Sr2HfZrO6 (P4/mbm) / MACE-MPA-0 (machine-learned potential) / E_f -3.47 eV/atom
PtPdNi2Ge4 (Pm), under uniaxial strain of -1.2% in the [010] direction / PBEsol / calculated E_gap 0.00 eV
Nb2CrN3 (P-6m2), at 4 GPa / PBE (remark: doubtful) / calculated E_gap 0.00 eV
ZnBi2O6 (Pmn21) / PBE / volume 14.0 A^3/atom
Cu2MnSn (Ama2), +1.5% uniaxial deformation along [100], cell otherwise fixed / PBEsol (remark: not the ground state) / mean density of states in a window of roughly ±0.2 eV centred on E_F 0.716 states/eV per atom / spin polarisation in the vicinity of the Fermi level -33.81 % / largest on-site spin moment 2.796 μB / total energy per atom referenced to zero strain 1.778 meV/atom / applied uniaxial stress (σ > 0 for tension) 2.407 GPa [experimental value: unstrained Cu2MnSn (Heusler, Fm-3m): ordered moment = 4.1 μB (for Mn)]
SiGe3 (P3m1) / PBE+D3(BJ) / E_f 0.04 eV/atom
GeSi5N8 (Pm) / r²SCAN / volume 10.7 A^3/atom
Co2Ag2AlAs (P3m1), under uniaxial strain of +3% in the [0001] direction / PBE / volume 15.6 A^3/atom
LaTaP2Cl2 (R-3m), pressurized to 2 GPa / HSE06+D3(BJ)-ATM / calculated smallest direct gap 0.231 eV
Au4NBr (P-43m) / revPBE / K_0 44 GPa
InGaAlAs3 (P3m1) / WC (remark: doubtful: the gap is so narrow that the bands may be crossed or inverted) / calculated smallest direct gap 0.059 eV
ScSb3Se2Te4 (Pm) / PBE+D3(BJ) (remark: doubtful) / CBM effective mass 0.27 m₀
tetragonal strontium titanate, (001) in-plane biaxial strain of -0.75% / PBEsol / lowest optical phonon frequency at Γ (imaginary shown as negative) -86.78 cm^-1 / one-third of the trace of the high-frequency dielectric tensor 6.361 / orientationally averaged refractive index in the long-wavelength limit 2.522 [experimental value: unstrained SrTiO3 (cubic perovskite, Pm-3m): electronic permittivity = 5.1 (single crystal, ellipsometry); unstrained SrTiO3 (cubic, Pm-3m): refractive index = 2.41 (298 K)]
Cu3TeS3Cl (R3m), -2.4% biaxial strain in the (10-10) plane, other dimensions held / r2SCAN0 / calculated smallest direct gap 2.574 eV
AgAlOSe (Pmm2), pressurized to 1.5 GPa / r2SCAN+D3(BJ) / average Fermi velocity 5.386 10⁵ m/s
Ti2N2O (Cmc21) / PBEsol / calculated E_gap 2.12 eV
Cu5Sn3 (P-6m2) / SevenNet-l3i5 (machine-learned potential) (remark: without LO-TO splitting) / top zone-centre optical mode 224 cm^-1
AgZn2InSe4 (Cm) / r²SCAN / volume 25.3 A^3/atom
rhombohedral double perovskite Ba2BiTaO6 / r²SCAN / mass density 7.988 g/cm3 / average distance from each atom to its closest neighbor 2.179 Å / cell length a 6.099 Å / unit-cell edge length c 14.72 Å / ⟨d⟩ from the Ba site to its 6 NNs 2.863 Å
PdCo3 (R-3m), (0001) in-plane biaxial strain of -2.25% / PBEsol / total magnetic moment per atom 1.34 μ_B/atom
Mg2TiGeO6 (R3), under uniaxial strain of -1.6% in the [0001] direction / LDA (remark: doubtful) / harmonic average of the effective mass of holes over crystal directions 1.348 m₀
Ti2CN (Cmmm), [100]–[010] shear strain: +3% / r²SCAN / calculated E_gap 0.00 eV
rock-salt scandium nitride / PBE / K_0 200 GPa [experimental value: bulk modulus = 221 GPa (powder, synchrotron XRD in a diamond anvil cell to 53.9 GPa)]
LaZnPO (P4/nmm) / r2SCAN0 / calculated smallest direct gap 2.388 eV [experimental value: band gap = 1.5 eV (approximate)]
CeVO4 (I41/amd), +0.8% biaxial strain in the (100) plane / SevenNet-l3i5 (machine-learned potential) / volume 14.7 A^3/atom [experimental value: unstrained CeVO4 (I41/amd): volume = 14.73 Å³/atom (diffraction)]
BaPbF4 (P4/nmm) / r2SCAN+D3(BJ) / CBM effective mass 0.60 m₀
alpha-germanium telluride / LDA / lowest optical phonon frequency at Γ (imaginary shown as negative) 79.02 cm^-1
L11 CoPt (R-3m), spins alternating (10-11) planes / PBE / volume 13.6 A^3/atom [experimental value: CoPt (P4/mmm): volume = 13.34 Å³/atom (diffraction)]
ScYN2 (P3m1) / revPBE / volume 15.9 A^3/atom
Sc2AlY3N6 (P2/m) / PBEsol / volume 12.3 A^3/atom
PbTaCSn (P3m1) / PET-OMat-S (machine-learned potential) / Hill shear modulus 12.81 GPa / Hill-averaged Young's modulus 35.93 GPa / second-order elastic constant C11 115.5 GPa / second-order elastic constant C12 61.06 GPa / second-order elastic constant C13 35.18 GPa / second-order elastic constant C33 78.85 GPa
NaSr2AsI2 (P-6m2) / PET-MAD-S 1.6 (machine-learned potential) (remark: without LO-TO splitting) / top zone-centre optical mode 190 cm^-1